Simulation summary

Crystal, Symmetry, Case, Method, Remark, Result, measured
NaCl-type SnS, -, -, revTPSS, -, average volume per atom 24.3 Å³ per atom, volume = 24.39 Å³/atom (diffraction)
rhombohedral AuTaF6, R-3, -, r²SCAN, doubtful, hole eff. mass (directional harmonic avg.) 2.859 m0, -
monoclinic Al4GaP3As2, Cm, -, PET-MAD-S 1.6 (machine-learned potential), without LO-TO splitting, highest-frequency Γ mode without LO–TO splitting 435 cm^-1, -
TiW2Al5, P4/mmm, "+1% uniaxial strain along [110], other dimensions held", PBEsol, -, theoretical E_gap 0.00 eV, -
tetragonal YCo2Si2, I4/mmm, pressure: 20 GPa, HSE12s, -, DOS near E_F (about ±0.2 eV) 0.205 states/eV per atom, -
trigonal CdHgZn4S6, P3m1, -, HSE06, -, theoretical E_gap 1.78 eV, -
orthorhombic Rb2O, Pnma, -, HSE06, -, theoretical E_gap 3.28 eV, -
NiAs-type BaO, -, "(11-20) biaxial strain, ε = -2.4%", rigid-ion Morse (force field), -, E_strain 7.210 meV/atom; half-trace of the in-plane stress tensor (compression negative) -2.267 GPa, -